Calculated properties

compound	space group	system	method	remark	Θ_D (elastic) [K]	lab value
lonsdaleite Si	-	-	GFN1-xTB (tight binding)	-	543.9	Si (Fd-3m): Debye temperature = 647 K (calorimetric, low-temperature limit, T to 0 K)
RuCoSi2	P4/mmm	-	DFT-PBEsol	-	503.2	-
VMn2Tl	Fm-3m, #225	on the lattice of VMn2Al	DFT-PBEsol	doubtful	368.3	-
TiSiC2	P-4m2, #115	-	DFT-PBE	-	616.8	-
Si3C2Ge	Cmc21, #36	-	PET-MAD-S 1.6 (machine-learned potential)	-	765.5	-
SnSiO4	Cmmm, #65	-	DFT-PBE	-	706.3	-
TaIrCo2	P4/mmm, #123	-	DFT-PBEsol	-	457.1	-
wurtzite AlSb	-	-	DFT-PBEsol	-	280.4	AlSb (zincblende, F-43m): Debye temperature = 295.4 K (from elastic constants, referred to 0 K)
MgZnSe2	P3m1, #156	-	DFT-PBE	-	249.8	-
InGa3P3As	P3m1, #156	-	DFT-r2SCAN	-	372.8	-
TaNbCN	P3m1, #156	-	DFT-PBEsol	-	278.7	-
Ni	-	-	AM05	-	520.0	Debye temperature = 450 K (face-centered cubic, calorimetric, low-temperature specific heat)
Cs2Se3	Cmc21, #36	-	DFT-r2SCAN	-	119.4	-
ReNa2Cl6	R-3, #148	-	rVV10	not the ground state	157.1	-
L12 Pt3Fe	Pm-3m, #221	-	DFT-PBEsol	not the ground state	307.8	-
Cd2SeTe	P-4m2, #115	-	SevenNet-0 (machine-learned potential)	-	140.7	-